formula & space group & system & method & computed electronic band gap [eV] & measured \\
\hline
zinc(II) sulfide (ZnS) & P6₃mc, No. 186 & under uniaxial strain of +1.5% in the [11̄00] direction & HSE06 & 3.34 & ZnS (phase not stated): band gap 3.8 eV (n-type) \\
Sr2CN2H2 & P-3m1 & - & B1WC & 4.04 & - \\
davemaoite (monocalcium silicate) & Pm3̄m, No. 221 & - & HSE06 & 5.90 & - \\
NbNiSi₃ & Cmmm, No. 65 & +1.6% axial strain along [001] at fixed cross-section & HISS & 0.00 & - \\
Zr₂HgSn & P4/mmm, No. 123 & - & HSE06 & 0.00 & - \\
Cd2GaBiO6 & R3 & - & HSE06 & 1.48 & - \\
TaNbVO₆ & Cm, No. 8 & moments aligned ↑↑↓ & SOGGA & 0.19 & - \\
Mg₂In₂Se₃Te₂ & P3̄m1, No. 164 & - & SOGGA11-X & 3.60 & - \\
AuPd3 & Cmmm & at 3 GPa & r2SCAN & 0.00 & - \\
Fe₃ZnCd₂ & P4/mmm, No. 123 & - & HSE06 & 0.00 & - \\
RbRuO₂ & C2/c, No. 15 & at a pressure of 1.5 GPa & HSE06 & 1.05 & - \\
NaSrPbNbO₆ & F4̄3m, No. 216 & - & DD-RSH-CAM & 4.46 & - \\
C18H12 & C2/c & at 2 GPa & HISS & 3.18 & C18H12 (C2/c) at ambient pressure: optical gap 3.3 eV (20 K, transmission EELS) \\
TaSi3C4 & Amm2 & at 12 GPa & HSE06 & 0.00 & - \\
C₅H₅ClIAs & P2₁/m, No. 11 & at a pressure of 2 GPa & DD-RSH-CAM & 3.95 & - \\
PbGeSeO6 & P312 & - & HSE06 & 3.37 & - \\
δ-hafnium mononitride & - & under uniaxial strain of -1.2% in the [111] direction & PBEsol & 0.00 & unstrained HfN (Fm-3m): band gap 0 eV (a metal, no gap) \\
Y₂Co₆Al₃B & P6̄m2, No. 187 & under uniaxial strain of -3% in the [0001] direction & HSE06 & 0.00 & - \\
Os₄Si₃Ge₃ & C222, No. 21 & - & HSE06 & 1.38 & - \\
Ti3Pt3Ge2Si & Imm2 & +1.6% biaxial strain in the (001) plane & HSE06 & 1.55 & - \\
C₂H₈ClN₅O & P1̄, No. 2 & at a pressure of 2 GPa & LDA & 4.29 & - \\
FeMnAl₂ & P4/mmm, No. 123 & - & PBEsol & 0.00 & - \\
GaAl2N2As & P3m1 & - & HSE06 & 0.00 & - \\
Na₂AgTlF₆ & R3, No. 146 & -3% (112̄0) biaxial strain, out-of-plane dimension fixed & HSE06 & 2.84 & - \\